{"formula": "BaSrCoNiO6", "sg": "F-43m", "xc": "PET-OMat-S (machine-learned potential)", "remark": "without LO-TO splitting", "top zone-centre optical mode [cm^-1]": 547}
{"formula": "Sc2YN3", "sg": "Immm", "xc": "r2SCAN", "remark": "without LO-TO splitting", "top zone-centre optical mode [cm^-1]": 556}
{"formula": "delafossite AgInO2", "sg": "R-3m", "case": "-3% uniaxial strain along [11-20]", "observed": "unstrained AgInO2 (3-layer polytype, R-3m): highest zone-centre phonon = 614 cm⁻¹ (powder, Raman)", "xc": "BLYP", "remark": "without LO-TO splitting", "top zone-centre optical mode [cm^-1]": 556}
{"formula": "CdZn4S3Te2", "sg": "R3m", "case": "-0.75% biaxial strain in the (11-20) plane", "xc": "PBEsol", "remark": "without LO-TO splitting", "top zone-centre optical mode [cm^-1]": 334}
{"formula": "In4AlN5", "sg": "Imm2", "case": "-1.2% uniaxial strain along [010]", "xc": "r2SCAN", "remark": "without LO-TO splitting", "top zone-centre optical mode [cm^-1]": 687}
{"formula": "Y2Ag2Te", "sg": "P-6m2", "xc": "MACE-MPA-0 (machine-learned potential)", "remark": "without LO-TO splitting", "top zone-centre optical mode [cm^-1]": 186}
{"formula": "Ti4RhPd", "sg": "P4/mmm", "xc": "r2SCAN", "remark": "without LO-TO splitting", "top zone-centre optical mode [cm^-1]": 329}
{"formula": "V6N", "sg": "P-31m", "xc": "HSE06", "remark": "without LO-TO splitting", "top zone-centre optical mode [cm^-1]": 691}